1. Ga2AlPAs2 in P3m1, -1.5% biaxial strain in the (11-20) plane: DFT-r2SCAN εzz (z normal to the (112̄0) plane) 0.866 %
2. Na₂O in No. 224: PET-OMAD-S+D3(BJ) (machine-learned potential) compression modulus 36 GPa [lab value: Na2O (Fm-3m): bulk modulus 55.6 GPa (synchrotron powder X-ray diffraction in a diamond anvil cell)]
3. NaCuZnTe₂ in No. 115: DFT-PBEsol E_f -0.25 eV per atom
4. ordered Hf₀.₂₅Ti₀.₇₅O₂ in No. 21, +3% biaxial strain in the (100) plane: HSEsol calculated minimum direct band gap 3.736 eV
5. Zr₂SnPtSe₈, ultrathin sheet, +1.6% uniaxial strain along a shortest lattice vector: HSE06@PBE calculated minimum direct band gap 0.940 eV
6. Nb₂C in No. 164: DFT-PBE electronic density of states near the Fermi level (within about 0.2 eV) 0.461 states/eV per atom
7. ZrCrS₂ in No. 25: MACE-MPA-0 (machine-learned potential) (remark: not the ground state) mean atomic volume 17.2 Å^3/atom
8. cubic perovskite BaRuO₃, on the lattice of SrRuO3: DFT-r2SCAN electronic density of states near the Fermi level (within about 0.2 eV) 0.249 states/eV per atom, spin polarization near the Fermi level -47.73 %, highest spin moment of any atom 1.551 Bohr magnetons